DFT results

Compound  Symmetry  System  Functional  Remark  Result  experimental value
B2 CoFe  Pm-3m  (110) surface, 16.1 Å film  optB88-vdW  doubtful: it includes the strain energy of another functional's geometry  surface energy 2.43 J/m²  -
C54 TiSi₂(100) surface  Fddd  7.1 Å film  DFT (PBEsol)  -  surface energy 2.35 J/m²  -
monoclinic MgZn₅S₃Te₃  Pm  -  DFT (PBEsol)  -  theoretical widest gap near the Fermi level 0.758 eV; theoretical gap between filled and empty levels 0.758 eV  -
HfSeTe  -  I substituting for Te in a sheet, 14.3% I  SCAN  doubtful  work function 4.61 eV  -
GeSb2Te4  R3m  sheet, 1 layer  HSE06 hybrid DFT  -  theoretical smallest direct gap 0.700 eV  -
1T-LiTiS₂  -  -  DFT (PBE)  -  density of states within about 0.2 eV of the Fermi level 0.494 states/eV per atom; mean Fermi velocity 3.832 10⁵ m/s  -
monoclinic In₂Ge₂O₇  -  -  DFT (PBEsol)  -  lattice constant a 6.658 Å; lattice constant b 8.869 Å; lattice constant c 4.961 Å; density 5.645 g/cm³; mean distance to the nearest neighbour 1.823 Å; β of the conventional cell 102.1 °  a = 6.647, b = 8.773, c = 4.918 Å (300 K, X-ray diffraction, on the paper's own axes)
rutile MgF₂  P4₂/mnm  point defect V_Mg×, 24-atom cell, Mg-rich  DFT (PBEsol)  doubtful  formation energy 12.98 eV  -